ordered W0.5Mo0.5Si2 (P4/mmm) by PBEsol → cell length a 3.199 Å, unit-cell parameter c 7.820 Å, crystal density 8.139 g/cm³, mean nearest-neighbour (NN) spacing 2.591 Å
1T-LiTiS2, biaxially strained by -0.8% in the (11-20) plane by PBEsol → cell length a 3.366 Å, unit-cell parameter c 6.106 Å, crystal density 3.277 g/cm³, mean nearest-neighbour (NN) spacing 2.452 Å, smallest first-neighbour distance of lithium 2.510 Å, maximum first-shell Li–neighbour separation r_max 2.517 Å; vs lab value: unstrained LiTiS2 (P-3m1): a = 3.459, c = 6.188 Å (diffraction)
Hf2Ge (I4/mcm) by PBEsol → cell length a 6.545 Å, unit-cell parameter c 5.262 Å, crystal density 12.66 g/cm³, mean nearest-neighbour (NN) spacing 2.745 Å, smallest first-neighbour distance of hafnium 2.802 Å, maximum first-shell Hf–neighbour separation r_max 3.498 Å; vs lab value: a = 6.595 Å (polycrystal, powder X-ray diffraction)
epsilon-Ti2N (P42/mnm) by r2SCAN → cell length a 4.935 Å, unit-cell parameter c 3.023 Å, crystal density 4.950 g/cm³, mean nearest-neighbour (NN) spacing 2.072 Å; vs lab value: a = 4.946, c = 3.03 Å (β, TiO2 type), density 4.91 g/cm³ (X-ray density)
ordered Si0.5Ge0.5 (P-3m1) by PBEsol → cell length a 3.905 Å, unit-cell parameter c 6.446 Å, crystal density 3.929 g/cm³, mean nearest-neighbour (NN) spacing 2.393 Å
D022 VAl3 (I4/mmm) by PBEsol → cell length a 3.739 Å, unit-cell parameter c 8.249 Å, crystal density 3.797 g/cm³, mean nearest-neighbour (NN) spacing 2.644 Å; vs lab value: a = 3.78, c = 8.322 Å (tetragonal)
alpha-Al, at 3 gigapascals by PBEsol → cell length a 3.969 Å, crystal density 2.865 g/cm³, mean nearest-neighbour (NN) spacing 2.807 Å, smallest first-neighbour distance of aluminum 2.807 Å, maximum first-shell Al–neighbour separation r_max 2.807 Å, relative volume change -3.316 %; vs lab value: Al (Fm-3m) at ambient pressure: density 2.7 g/cm³ (cast); Al (cubic, Fm-3m) at ambient pressure: a = 4.049 Å (300 K)
nickeline (NiAs) (P63/mmc) by PBEsol → cell length a 3.601 Å, unit-cell parameter c 4.946 Å, crystal density 7.989 g/cm³, mean nearest-neighbour (NN) spacing 2.419 Å; vs lab value: a = 3.618, c = 5.034 Å (niccolite, 298 K, X-ray diffraction), density 7.57 g/cm³ (hexagonal)
zinc-blende ZnS (F-43m) by PBEsol → cell length a 5.351 Å, crystal density 4.225 g/cm³, mean nearest-neighbour (NN) spacing 2.317 Å, smallest first-neighbour distance of sulfur 2.317 Å, maximum first-shell S–neighbour separation r_max 2.317 Å; vs lab value: a = 5.41 Å (cubic, 300 K), density 4.1 g/cm³ (β (cubic), theoretical density)
L12 Pt3Sn (Pm-3m), at 9 gigapascals by PBEsol → cell length a 3.959 Å, crystal density 18.83 g/cm³, mean nearest-neighbour (NN) spacing 2.800 Å, smallest first-neighbour distance of tin 2.800 Å, maximum first-shell Sn–neighbour separation r_max 2.800 Å, relative volume change -3.484 %; vs lab value: Pt3Sn (ordered Cu3Au type, Pm-3m) at ambient pressure: a = 3.993 Å
Ni3Si (Pm-3m), uniaxially strained by +0.8% along [111] by PBEsol → cell length a 3.466 Å, crystal density 8.143 g/cm³, mean nearest-neighbour (NN) spacing 2.443 Å, smallest first-neighbour distance of nickel 2.443 Å, maximum first-shell Ni–neighbour separation r_max 2.459 Å, mean transverse strain ε_trans -0.190 %; vs lab value: unstrained Ni3Si (Pm-3m): density 7.91 g/cm³ (X-ray); unstrained Ni3Si (β1, L1_2, Pm-3m): a = 3.505 Å (phase stable below 1040 C)
AlB2-type TaB2 by PBEsol → cell length a 3.088 Å, unit-cell parameter c 3.288 Å, crystal density 12.39 g/cm³, mean nearest-neighbour (NN) spacing 1.997 Å, smallest first-neighbour distance of boron 1.783 Å, maximum first-shell B–neighbour separation r_max 1.783 Å; vs lab value: a = 3.09, c = 3.24 Å (C32), density 12.58 g/cm³
rock-salt LiCl (Fm-3m) by PBEsol → cell length a 5.061 Å, crystal density 2.172 g/cm³, mean nearest-neighbour (NN) spacing 2.530 Å, smallest first-neighbour distance of lithium 2.530 Å, maximum first-shell Li–neighbour separation r_max 2.530 Å; vs lab value: a = 5.13 Å (cF8), density 2.07 g/cm³ (cubic, 298 K)
ordered Hg0.5Zn0.5S (P6_3mc) by PBEsol → cell length a 3.954 Å, unit-cell parameter c 13.11 Å, crystal density 6.175 g/cm³, mean nearest-neighbour (NN) spacing 2.375 Å
hcp Sc (P63/mmc) by PBEsol → cell length a 3.278 Å, unit-cell parameter c 5.084 Å, crystal density 3.156 g/cm³, mean nearest-neighbour (NN) spacing 3.169 Å; vs lab value: a = 3.309, c = 5.273 Å (α), density 2.989 g/cm³ (hexagonal)
rock-salt MgSe (Fm-3m) by PBEsol → cell length a 5.447 Å, crystal density 4.244 g/cm³, mean nearest-neighbour (NN) spacing 2.724 Å, minimum Mg–neighbor distance d_min 2.724 Å; vs lab value: a = 5.451 Å (NaCl type), density 4.2 g/cm³ (rock salt)